First-principles data

We ran DFT-PBEsol on Ti4CoAl7 (space group Imm2) ((001) in-plane biaxial strain of -4.5%) and found that its DOS within ~0.4 eV of E_F is 0.564 states/eV per atom. In the lab, unstrained SiC (F-43m) shows a volume of 10.35 Å³/atom (diffraction). We ran GFN1-xTB (tight binding) on 3C-SiC (under uniaxial strain of +1.2% in the [001] direction) and found that its volume is 11.3 Å^3/atom. When C15 LaAl2 is calculated with DFT-PBEsol, the volume is 21.8 Å^3/atom. When AuCoSn2 (space group P3m1) is calculated with PET-OMat-S (machine-learned potential) (remark: without LO-TO splitting), the highest optical phonon frequency at Γ is 212 1/cm. When ordered BaZr0.5Ti0.5O3 (space group P4mm) is calculated with DFT-PBE, the computed E_g (direct) is 2.000 eV. We ran HSEsol on Ca2HfRuO6 (space group P4/mmm) (lattice parameters set to Sr2HfRuO6 values) (remark: doubtful) and found that its magnetic moment is 0.21 μB per atom. When SnGe2C (space group P3m1) is calculated with DFT (LDA) (remark: without LO-TO splitting), the highest optical phonon frequency at Γ is 694 1/cm. We ran DFT-PBEsol on Cu2InGaO4 (space group P-3m1) (+1% uniaxial strain along [0001]) and found that its ΔE vs. the undeformed cell is 1.211 meV per atom and its uniaxial stress σ (positive in tension) is 3.231 GPa. When LiScCo4Se8 (space group F-43m) is calculated with RPBE+U, the computed energy gap is 0.98 eV. When Ga2BP3 (space group Imm2) (+3% biaxial strain in the (001) plane) is calculated with DFT-PBEsol, the conduction-band effective mass is 0.33 m0. When rock-salt LiCl (space group Fm-3m) (+2% biaxial strain in the (001) plane, other dimensions held) is calculated with DFT (LDA) (remark: doubtful), the directionally averaged hole effective mass (harmonic mean) is 1.117 m0. When Zr3Si3P8 (space group P-6) (under an applied pressure of 5 GPa) is calculated with DFT-PBEsol, the lattice parameter a is 9.106 Å, the c is 3.436 Å, the mass density is 4.077 g/cm3, the average nearest-neighbour interatomic distance is 2.323 Å, the distance from phosphorus to the closest atom in its first coordination shell is 2.203 Å and the longest P bond length in the first coordination shell is 2.729 Å. We ran DFT-PBEsol on Ag2PbP2O7 (space group P-1) (under uniaxial strain of -1% in the [100] direction) (remark: doubtful) and found that its directionally averaged hole effective mass (harmonic mean) is 7.001 m0. When an ultrathin sheet of ordered MoS0.5Se1.5 is calculated with DFT-r2SCAN (remark: doubtful), the electron affinity is 4.28 eV. When WS3 (space group P-421m) is calculated with DFT-PBEsol, the volume is 25.0 Å^3/atom. Experimentally, InPO4 (Cmcm) has a volume of 11.75 Å³/atom (diffraction). We ran MACE-MPA-0 (machine-learned potential) on InPO4 (space group P3_121) and found that its volume is 15.5 Å^3/atom.